First-principles data

ordered Cd₀.₅Zn₀.₅Se in R3m, no. 160, using the MgZnSe₂ cell parameters / DFT-PBEsol / mean distance to the nearest neighbour: 2.459 Å / mean distance from the Cd site to its 4 nearest neighbours: 2.573 Å
MgIn3 in Pm-3m, on the lattice of NaIn3 / MACE-MPA-0 (machine-learned potential) / longitudinal speed of sound in a polycrystal: 2.360 km/s / transverse speed of sound in a polycrystal: 0.955 km/s / elastic Debye temperature: 108.4 K
ordered InP₀.₅As₀.₅ in P3m1, no. 156, (0001)-plane biaxial strain: +3%, cell clamped out of plane / GFN1-xTB (tight binding) / energy relative to the unstrained cell: 19.45 meV/atom / mean in-plane stress, positive in tension: 3.557 GPa
ordered Ge₀.₅Si₀.₅C in P3m1, no. 156, P3m1 chemical order, 12% hetero-pairs / AM05 / calculated band gap: 1.67 eV
Hf4Ga3Al in Pmmm / rSCAN (remark: doubtful: it includes the strain energy of another functional's geometry) / formation energy: -0.43 eV per atom
ordered CoNiGe₀.₅Si₁.₅ in Pm, no. 6, (001) plane strained biaxially by +1.5% / DFT-PBEsol / density of states within about 0.2 eV of the Fermi level: 0.383 states/eV per atom
FeCo3 in P4/mmm / AM05 / density of states within about 0.2 eV of the Fermi level: 1.107 states/eV per atom / mean Fermi velocity: 2.986 10⁵ m/s / spin polarisation near the Fermi level: -69.54 % / largest spin moment on one atom: 2.579 μB
Ge₂PBr, two-dimensional crystal, -2% in-plane biaxial strain / DFT (LDA) / electron affinity: 4.55 eV
hcp Co in P6₃/mmc, no. 194, (0001) plane strained biaxially by +1% / DFT-PBEsol / volume: 10.5 Å³ per atom; vs lab value: unstrained Co (P63/mmc): volume 11.07 Å³/atom (diffraction)
ordered Cd₀.₅Zn₀.₅S in P4̄m2, no. 115 / DFT-HSE06 / calculated smallest direct gap: 2.369 eV
Cd₇S₂Se₅ in Immm, no. 71, Immm chemical order, 29% hetero-pairs / RPBE / formation energy: -0.50 eV per atom
ZnCoF₄ in Cmmm, no. 65 / PET-OMat-S (machine-learned potential) / shear modulus (Hill average): 33.97 GPa / Young's modulus (Hill average): 91.35 GPa
PtNi₅ in Cmmm, no. 65, +2% axial strain in the [001] direction / WC / density of states within about 0.2 eV of the Fermi level: 1.669 states/eV per atom / spin polarisation near the Fermi level: -74.27 % / largest spin moment on one atom: 0.711 μB
cubic SrSnO₃, at a pressure of 16 GPa / r2SCAN+SOC / calculated band gap: 3.26 eV; vs lab value: SrSnO3 (perovskite, Pnma) at ambient pressure: optical gap 4.06 eV
ordered In₀.₅Al₀.₅Sb₀.₂₅As₀.₇₅ in Pm, no. 6 / DFT (LDA) / volume: 26.4 Å³ per atom
InS in P6₃/mmc, no. 194, P63/mmc starting geometry / rev-vdW-DF2 (remark: doubtful: it includes the strain energy of another functional's geometry) / formation energy: -0.60 eV per atom; vs lab value: InS (Pnnm): formation enthalpy -138.1 kJ/mol (298.15 K)